As measured, CuTi2Sb3 (P-4m2) has a volume of 22.18 Å³/atom (diffraction). When copper titanium antimonide (CuTi2Sb3) in #115 is calculated with PET-OMAD-S (machine-learned potential), the cell volume per atom is 19 Å³ per atom.